formula  space group  case  theory  remark  result  observed
Li3MgPt2  Pmm2  -  r²SCAN+rVV10  -  formation energy -0.54 eV per atom  -
HgBeSi<sub>2</sub>N<sub>4</sub>  I-4  -  r2SCAN  -  magnetic moment 0.00 μB per atom  -
Pd<sub>3</sub>InGa<sub>2</sub> (10-11)  P6/mmm  -  r2SCAN  -  work function 4.23 eV  -
InTa<sub>3</sub>O<sub>9</sub>  P2<sub>1</sub>/m  -  r2SCAN  -  magnetic moment 0.00 μB per atom  -
InAsS<sub>3</sub>  Cmc2<sub>1</sub>  Ag interstitial defect (Ag<sub>i</sub>)  the study of a defect (r²SCAN+rVV10, against HSE06's band edges)  -  defect's formation energy in mid-gap, under the growth that favours it 0.81 eV; interstitial's formation energy in mid-gap, from its element 0.34 eV  -
SrNdAlO<sub>4</sub>  I4mm  -  r²SCAN+rVV10  -  formation energy -3.50 eV per atom  -
YAgBi<sub>2</sub>  P4/nmm  -  r²SCAN+rVV10  -  calculated band gap 0.00 eV  -
Zr<sub>2</sub>TiN  P6<sub>3</sub>/mmc  -  r2SCAN  -  density 6.03 g/cm³; energy above competing phases 157 meV/atom; cohesive energy 6.12 eV/atom; states at Fermi level 0.74 per eV per atom  -
chalcopyrite BeGeP<sub>2</sub>  -  face: (1 1 0)  a search for surface states (r²SCAN)  -  calculated part of the gap that surface states fill 0.44 eV; calculated reach of filled surface states into the gap 0.00 eV; calculated reach of empty surface states into the gap 0.44 eV  -
Ca<sub>2</sub>AlF<sub>7</sub>  Pnma  -  a hybrid's calculation of manganese's light (HSE06 ΔSCF on r²SCAN+U's structure, scaled to measurement)  -  energy of Mn²⁺'s emission 2.341 eV  -
Bi<sub>3</sub>AsS<sub>6</sub>  P2<sub>1</sub>/m  -  r2SCAN  -  formation energy -0.30 eV per atom  -
Cu<sub>2</sub>CdSnTe<sub>2</sub>S<sub>2</sub>  C2  -  r2SCAN  -  shear modulus 23 GPa; Young's modulus 60 GPa  -
Zr<sub>4</sub>C<sub>3</sub>O  C2/m  -  r2SCAN  -  density 6.73 g/cm³; cohesive energy 7.58 eV/atom; states at Fermi level 0.25 per eV per atom  -
AuGaTe (11-22)  P-3m1  -  r2SCAN  perhaps lowered by a distortion  surface energy 0.13 J/m²  -
Sr<sub>24</sub>Hf<sub>5</sub>MoO<sub>36</sub>  P-3  -  r²SCAN0  -  calculated band gap 3.08 eV  -
α-aluminium trifluoride  R-3c  -  r²SCAN+rVV10  -  formation energy -3.91 eV per atom  formation enthalpy = -1510.4 kJ/mol (hexagonal, 298 K)
CaYScO<sub>4</sub>  Pnma  -  HSE06  -  calculated band gap 5.21 eV  -
ScNi (110)  Pm-3m  spin-paired calculation  PBEsol  -  surface energy 1.48 J/m²  -
Mg<sub>6</sub>GaGe<sub>2</sub>  Immm  -  r2SCAN  -  magnetic moment 0.00 μB per atom  -
Bi<sub>3</sub>SbO<sub>7</sub>  P-1  -  a search for surface states (r²SCAN)  -  calculated reach of empty surface states into the gap 0.03 eV; calculated reach of filled surface states into the gap 0.00 eV; calculated part of the gap that surface states fill 0.03 eV  -
PmBi2  Pnma  (101) surface  r2SCAN  -  surface energy 0.51 J/m²  -
barium lead oxide  Pnma  -  r²SCAN+rVV10  -  bulk modulus 86 GPa  -
ZrNbGa  I4/mmm  -  r2SCAN  -  density 7.44 g/cm³; energy above competing phases -2 meV/atom; cohesive energy 5.50 eV/atom; states at Fermi level 0.86 per eV per atom  -
Y<sub>2</sub>Co<sub>3</sub>Al<sub>9</sub>  Cmcm  -  r2SCAN  -  formation energy -0.53 eV per atom  -